First-principles data

| crystal | symmetry | case | observed | method | remark | result |
|---|---|---|---|---|---|---|
| BeH2 | I-42d | -2.4% uniaxial strain along [100] | - | optB86b-vdW | - | calculated minimum direct band gap 5.737 eV |
| ScRbO2 | P4/nmm | under 3 GPa pressure | - | HSE06 hybrid DFT | doubtful: it includes the strain energy of another functional's geometry | enthalpy difference with respect to the P63/mmc structure 50.86 meV atom⁻¹ |
| Ba4Tl3InAs4 | Cm | - | - | PET-OMat-S (machine-learned potential) | - | lowest zone-center optical phonon frequency (negative if imaginary) 39.43 cm^-1 |
| Ca2InO3Cl | P4/nmm | - | - | r2SCAN meta-GGA | - | direction-averaged hole mass mh (harmonic mean) 0.853 m0 |
| Ba2GeO4 | I4/mmm | uniaxial [001] strain of -1% | - | DFT (PBEsol) | without LO-TO splitting | top zone-centre optical mode 534 cm^-1 |
| Nb2RuCo | P4/mmm | - | - | MS-PBEl | - | atomic volume 14.8 Å3/atom |
| ordered In0.75Ga0.25Te0.5Se0.25S0.25 | Cm | shear strain of +4.5% between the [001] and [010] directions | - | HSE06+D3(BJ) | - | calculated energy gap 1.12 eV |
| NaBa2SbO | P4/mmm | - | - | LC-ωPBE | - | calculated energy gap 4.58 eV |
| PbTiO3 | P21/m | - | - | DD-PBE0+SOC | - | calculated energy gap 4.19 eV |
| ZnAuPd | Cm | - | - | DFT-LDA | - | E_form -0.42 eV/atom |
| GaB3AsBi3 | Cm | - | - | PET-OMAD-S (machine-learned potential) | - | E_form 0.55 eV/atom |
| TiSrSb | I4/mmm | - | - | MACE-MPA-0 (machine-learned potential) | - | lowest zone-center optical phonon frequency (negative if imaginary) 72.63 cm^-1 |
| Pd2AgGa | I4/mmm | - | - | DFT-LDA | doubtful: it includes the strain energy of another functional's geometry | E_form -0.41 eV/atom |
| VSi2 | P6_222 | at the lattice parameters of HfSi2 | - | r2SCAN meta-GGA | - | average nearest-neighbor distance 2.671 Å; average distance from the V site to its 10 nearest neighbors 2.790 Å |
| Mn5As | Cmmm | at the lattice parameters of Co5As | - | DFT (PBEsol) | doubtful | net magnetization 0.45 Bohr magnetons per atom |
| Ni2WTa3 | Fmm2 | - | - | EAM (force field) | - | bulk modulus 196 GPa |
| ordered Au2AgZn0.5Cd0.5 | I4/mmm | - | - | HSE03 | - | atomic volume 17.6 Å3/atom |
| Zn2CdRbCsO4 | Cm | - | - | r2SCAN meta-GGA | - | highest Γ-point phonon frequency of the simulation cell 484.1 cm^-1 |
| BeCd2S2Te | P3m1 | - | - | PET-OMAD-S (machine-learned potential) | - | E_form -0.43 eV/atom |
| SnTaZrSe6 | P3m1 | - | - | HSE12s+SOC | - | mean density of states in a window of roughly ±0.2 eV centred on EF 0.258 states/eV per atom |
| rock-salt CaO | - | uniaxial [110] strain of -1.6% | unstrained CaO (NaCl type, Fm-3m): smallest direct gap = 6.88 eV (single crystal, 2 K, direct gap at X point) | DFT (PBEsol) | - | calculated minimum direct band gap 3.844 eV |
| ordered La3Al0.5In0.5C | Fm-3m | - | - | r2SCAN meta-GGA | - | mean density of states in a window of roughly ±0.4 eV centred on EF 0.659 states/eV per atom; highest Γ-point phonon frequency of the simulation cell 390.2 cm^-1 |
| CuAl5 | Pmmm | - | - | MACE-MPA-0 (machine-learned potential) | - | modulus of rigidity (Hill average) 21.71 GPa; polycrystalline Young's modulus (Hill) 60.01 GPa; polycrystalline Poisson's ratio ν (Hill average) 0.382; polycrystalline longitudinal sound velocity 5.675 km s⁻¹; polycrystalline transverse sound velocity 2.479 km s⁻¹; Debye temperature ΘD from the average sound velocity 333.9 K |
| Cs2RbAgF4 | Immm | - | - | TPSS | doubtful: it includes the strain energy of another functional's geometry | E_form -2.16 eV/atom |
| ZnRuTi2 | P4/mmm | - | - | r2SCAN meta-GGA | - | basal-plane resistivity due to electron-phonon scattering at 300 K 25.97 μΩ cm; phonon-limited resistivity along the c axis at 300 K 20.88 μΩ cm; electron-phonon mass enhancement parameter λ 0.185; electronic mean free path at T = 300 K 10.02 nm |
| BaSi2 | P6/mmm | -3% biaxial strain parallel to (11-20), zero out-of-plane strain | - | SevenNet-0 (machine-learned potential) | - | total energy per atom referenced to zero strain 15.10 meV atom⁻¹; mean in-plane stress σ∥ (positive = tensile) -3.415 GPa |
| HfSn2O4 | P4_2/mbc | at the lattice parameters of Sn2TiO4 | - | HSE06 hybrid DFT | - | calculated minimum direct band gap 2.153 eV |
| CdI2-type SnSe2 | - | - | - | rVV10 | doubtful: it relaxed to a cell whose proportions differ from the given one's by over 8% | lowest zone-center optical phonon frequency (negative if imaginary) 118.0 cm^-1 |
| CaMg2Bi2 | P-3m1 | - | thermal conductivity = 2.91 W/(m K) (polycrystal, 295 K, less the electrons' part, measured total less Wiedemann-Franz electronic part), thermal conductivity = 2.9 W/(m K) (polycrystal, 302 K, less the electrons' part) | PET-OMAD-S+D3(BJ) (machine-learned potential) | - | directionally averaged lattice thermal conductivity κL at 300 K 4.734 W m-1 K-1; lattice contribution to the thermal conductivity normal to the c axis at 300 K 4.577 W m-1 K-1; κL,c(300 K) 5.048 W m-1 K-1; average lattice thermal conductivity of the isotopically pure crystal at 300 K 4.751 W m-1 K-1 |
| WAlO4 | P21/c | - | WAlO4 (C2/m): volume = 9.78 Å³/atom (diffraction) | r2SCAN meta-GGA | - | atomic volume 10.1 Å3/atom |
| ordered Na0.5Li0.5BeSb | P-3m1 | +3.6% [11-20] uniaxial strain, lateral dimensions fixed | - | HSE06 hybrid DFT | - | lowest zone-center optical phonon frequency (negative if imaginary) 50.40 cm^-1 |
| HfTaAl2 | Cmmm | - | - | DFT (PBEsol) | - | atomic volume 17.2 Å3/atom |